Task: estimate the Slack's formula on r2SCAN's elastic constants result for CsIn(CO3)2 (R-3c).
Answer: lattice thermal conductivity at 300 K from the Slack model 0.8 W/m·K

Q: What does Slack's formula on r2SCAN's elastic constants give for MgSc2S4 (P-3m1)?
A: The lattice thermal conductivity at 300 K from the Slack model is 1.8 W/m·K.

Q: What does Slack's formula on r2SCAN's elastic constants give for TaFeP (F-43m)?
A: The lattice thermal conductivity at 300 K from the Slack model is 38.5 W/m·K.

Q: What does Slack's formula on r2SCAN's elastic constants give for CsLaO2 (P63/mmc)?
A: The lattice thermal conductivity at 300 K from the Slack model is 3.0 W/m·K.

Task: estimate the Slack's formula on r2SCAN+rVV10's elastic constants result for Zn3InGaS5 (R3m).
Answer: lattice thermal conductivity at 300 K from the Slack model 1.9 W/m·K

Q: What does Slack's formula on r2SCAN's elastic constants give for Cu2SiS3 (Imm2)?
A: The lattice thermal conductivity at 300 K from the Slack model is 6.1 W/m·K.
Experimentally, Cu2SiS3 (high-temperature modification) has a thermal conductivity of 2.3 W/(m K) (sample with excess S).

Task: estimate the Slack's formula on r2SCAN's elastic constants result for NaSbO3 (Fd-3m).
Answer: lattice thermal conductivity at 300 K from the Slack model 12.9 W/m·K

Task: estimate the Slack's formula on r2SCAN's elastic constants result for bixbyite yttrium oxide.
Answer: lattice thermal conductivity at 300 K from the Slack model 3.5 W/m·K
Experiment gives it a thermal conductivity of 14 W/(m K) (293 K).

Task: estimate the Slack's formula on r2SCAN+rVV10's elastic constants result for Pb2SnBr6 (C2/m).
Answer: lattice thermal conductivity at 300 K from the Slack model 0.5 W/m·K

Task: estimate the Slack's formula on r2SCAN+rVV10's elastic constants result for LaThN2I (I4mm).
Answer: lattice thermal conductivity at 300 K from the Slack model 3.2 W/m·K

Task: estimate the Slack's formula on r2SCAN's elastic constants result for Zn2GaSbN4 (Pc).
Answer: lattice thermal conductivity at 300 K from the Slack model 8.7 W/m·K

Task: estimate the Slack's formula on r2SCAN's elastic constants result for RhBO3 (R-3c).
Answer: lattice thermal conductivity at 300 K from the Slack model 18.6 W/m·K

Task: estimate the Slack's formula on r2SCAN+rVV10's elastic constants result for Ge2TeSe (R3m).
Answer: lattice thermal conductivity at 300 K from the Slack model 4.3 W/m·K
In the lab, Ge2TeSe (alloy, R3m) shows a thermal conductivity of 1 W/(m K) (300 K, less the electrons' part).